DFT results

TiTa₃CN₃ (space group P3m1)
functional: MACE-MPA-0 (machine-learned potential)
B0: 307 GPa

TiAg (space group Pm3̄m)
functional: DFT (LDA)
volume per atom: 16 A^3/atom
experiment: TiAg (P4/mmm): volume 17.17 Å³/atom (diffraction)

MgRuGa (space group Cmcm)
functional: PET-OMat-S (machine-learned potential)
Voigt–Reuss–Hill shear modulus: 50.17 GPa
Young's modulus (Voigt–Reuss–Hill average): 121.1 GPa
Voigt-Reuss-Hill Poisson ratio ν_VRH: 0.207
isotropic aggregate VP: 4.517 km/s
isotropic aggregate VS: 2.745 km/s
θD^el: 356.7 K

WMo2S3Se3 (space group Cm)
functional: GFN1-xTB (tight binding)
remark: doubtful: it relaxed to a cell whose proportions differ from the given one's by over 8%
volume per atom: 18 A^3/atom